Benchmark for C4H2CuN2O2 (C2/c)

Volume: calculated: r²SCAN+rVV10 10.47 Å³/atom | experiment: 10.93 Å³/atom (293 K, diffraction)